{"compound": "SeS2", "space_group": "P1", "method": "HSEsol", "calculated bandgap energy [eV]": 2.73}
{"compound": "cubic Ba2AuAs", "space_group": "Fm-3m", "method": "HSE06", "calculated bandgap energy [eV]": 0.92}
{"compound": "SrZnOTe", "space_group": "P63mc", "system": "+0.75% biaxial strain in the (10-10) plane", "method": "HSE06", "calculated bandgap energy [eV]": 2.80}
{"compound": "monoclinic ZrTiGe2Si2", "space_group": "C2", "method": "AM05", "calculated bandgap energy [eV]": 0.00}
{"compound": "triclinic Zn2CdHg3O6", "space_group": "P1", "method": "HSE06", "calculated bandgap energy [eV]": 0.30}
{"compound": "monoclinic CaLa2Co2", "space_group": "P2/m", "method": "HSE06", "calculated bandgap energy [eV]": 0.00}
{"compound": "In2GeSTe2", "space_group": "P3m1", "method": "HSE06", "calculated bandgap energy [eV]": 0.00}
{"compound": "tetragonal CaAl2Te4", "space_group": "P4/nbm", "system": "-0.5% biaxial strain in the (001) plane", "method": "ωB97X", "calculated bandgap energy [eV]": 6.12}
{"compound": "ZnAl2O4 spinel", "space_group": "Fd-3m", "method": "HSE06", "calculated bandgap energy [eV]": 5.99}
{"compound": "hexagonal Mo4AlSnC2", "space_group": "P-6m2", "system": "on the lattice of Nb4AlSnC2", "method": "HSE06", "calculated bandgap energy [eV]": 0.00}
{"compound": "tetragonal K2TlInCl8", "space_group": "I-4", "method": "PBEsol", "calculated bandgap energy [eV]": 2.59}
{"compound": "Au5Al3", "space_group": "P4/mmm", "method": "HSE06", "calculated bandgap energy [eV]": 0.00}
{"compound": "Ga2AlN3", "space_group": "P3m1", "system": "at 5 GPa", "method": "PBEsol", "calculated bandgap energy [eV]": 2.47, "lab value": "Ga2AlN3 (alloy, P63mc): band gap 4.09 eV (film, photoluminescence peak)"}
{"compound": "cubic IrCu3", "space_group": "Pm-3m", "method": "SCAN+rVV10", "calculated bandgap energy [eV]": 0.00}
{"compound": "tetragonal Sc2TiGaC", "space_group": "P4/mmm", "method": "PBEsol", "calculated bandgap energy [eV]": 0.00}
{"compound": "CuAu-ordered GaAlN2", "space_group": "P-4m2", "system": "at 8 GPa", "method": "HSE06@PBE", "calculated bandgap energy [eV]": 4.52}